Computed values

21R-SiC (space group R3m), -2% biaxial strain in the (0001) plane
functional: GFN1-xTB (tight binding)
mean electron mass: 0.58 m_e
experimental value: unstrained SiC (α, P63mc): electron mass = 0.6 m_e (averaged effective mass)

Pb2Si3C3Sn2 (space group R3m)
functional: DFT-PBEsol
volume: 18.1 Å³/atom

TlAsGe2N4 (space group I-4)
functional: MACE-MPA-0 (machine-learned potential)
lowest optical phonon at the zone centre (negative if imaginary): -158.0 cm⁻¹

Ti2AgCu3Al2 (space group Pm)
functional: PET-OMat-S (machine-learned potential)
volume: 14.7 Å³/atom

Ga3AlO6 (space group R32), ordered R32 structure with 38% unlike-atom pairs
functional: DFT-PBE
remark: doubtful: it includes the strain energy of another functional's geometry
energy relative to the R3 order: 1.719 meV/atom

SnSi5C6 (space group P3m1), +2.4% uniaxial strain along [0001], other dimensions held
functional: DFT-PBE
hole mass (harmonic mean over directions): 0.596 m_e
energy relative to the unstrained cell: 9.421 meV/atom
uniaxial stress, positive in tension: 10.86 GPa

CsH2PO4 (space group P21/m), +2.25% shear strain between [001] and [010]
functional: DFT-PBEsol
calculated band gap: 5.31 eV

CrB-type YSi, (100)-plane biaxial strain: +2.4%, cell clamped out of plane
functional: DFT (LDA)
density of states within about 0.2 eV of the Fermi level: 0.585 states/eV per atom
mean Fermi velocity: 4.075 10⁵ m/s

face-centered cubic Co
functional: DFT-PBE
elastic constant C12: 170.5 GPa
elastic constant C44: 142.8 GPa
largest spin moment on one atom: 1.680 μB
experimental value: C12 = 160 GPa (298 K), C44 = 92 GPa (298 K); Co (cubic close-packed (fcc), nanocrystalline, Fm-3m): ordered moment = 1.8 μB (film, 21.6 nm, for Co, 300 K, SQUID magnetometry)

LuDyFe4 (space group F-43m), (001) plane strained biaxially by +1.2%
functional: DFT-PBEsol
volume: 14.6 Å³/atom

Ti4AlSi3 (space group Pm), -2.4% biaxial strain in the (010) plane
functional: DFT (r2SCAN)
longest distance from Si to its first shell of neighbours: 2.729 Å
strain normal to the (010) plane: 1.810 %

MoRu11 (space group R32)
functional: DFT-PBE
lattice constant a: 4.728 Å
lattice constant c: 25.86 Å
density: 12.02 g/cm³
mean distance to the nearest neighbour: 2.653 Å
shortest distance from Ru to its first shell of neighbours: 2.644 Å
longest distance from Ru to its first shell of neighbours: 2.735 Å